Computed values

Crystal  Symmetry  Case  lab value  Method  Volume [Å³/atom]
fluorite-type CuAl$_2$  -  -  CuAl2 (I4/mcm): volume = 14.96 Å³/atom (diffraction)  GGA-PBE  16.4
ZnCdO$_2$  R3m  +1% [0001] uniaxial strain  -  GGA-PBEsol  13.8